DFT results

Li2SnGeBr6 in R3, #146 / r²SCAN+rVV10 / volume per atom 28.4 Å³ per atom
SrMo2Ge2C in P4/mmm, #123 / r2SCAN meta-GGA / volume per atom 17.2 Å³ per atom
K2U3SnS8 in R3m, #160 / r²SCAN+rVV10 / volume per atom 30.8 Å³ per atom
Li4AgI5 in P3m1, #156 / r²SCAN+rVV10 / volume per atom 32.6 Å³ per atom
Sr2WN3 in C2/c / r2SCAN meta-GGA / volume per atom 16.6 Å³ per atom
Cs2RbNiBr6 in P-3m1, #164 / r²SCAN+U+rVV10 / volume per atom 39.0 Å³ per atom
FrKPo4 in P4/mmm, #123 / r²SCAN+rVV10 / volume per atom 44.8 Å³ per atom
Cd2SiF8 in C2/m, #12 / r2SCAN meta-GGA / volume per atom 12.5 Å³ per atom
VRu6Ga5 in Immm, #71 / r2SCAN meta-GGA / volume per atom 13.4 Å³ per atom
YNiRhGa2 in I-4m2, #119 / r2SCAN meta-GGA / volume per atom 16.8 Å³ per atom
PrH2Br in R-3m, #166 / r²SCAN+rVV10 / volume per atom 17.8 Å³ per atom
Y3Rh2Pd in P4/mmm, #123 / r2SCAN meta-GGA / volume per atom 20.4 Å³ per atom
CaAgAuSi2 in I-4m2, #119 / r2SCAN meta-GGA / volume per atom 18.9 Å³ per atom
Cs2CrCl6 in P63mc / r²SCAN+U+rVV10 / volume per atom 28.1 Å³ per atom
SbOCl in C2/m, #12 / r²SCAN+rVV10 / volume per atom 24.1 Å³ per atom [measured: SbOCl (P21/c): volume 22.66 Å³/atom (diffraction)]
RbMo2O2F9 in P2/c / r²SCAN+rVV10 / volume per atom 14.3 Å³ per atom